When a sheet of orthorhombic GeS (Pnma) (2 layers) is calculated with LDA, the ionization potential (IP) is 5.12 eV. In experiments on GeS (orthorhombic (GeS-type, Pnma)), the ionisation energy is 5.7 eV (photoemission).